crystal & system & theory & remark & highest optical phonon frequency at Γ [cm-1] & experiment \\
\hline
high quartz (SiO2) & under uniaxial strain of +1% in the [0001] direction, other dimensions fixed & vdW-DF2 & without LO-TO splitting & 1115 & unstrained SiO2 (rutile (stishovite), P42/mnm): highest zone-centre phonon = 967 cm⁻¹ (Raman scattering) \\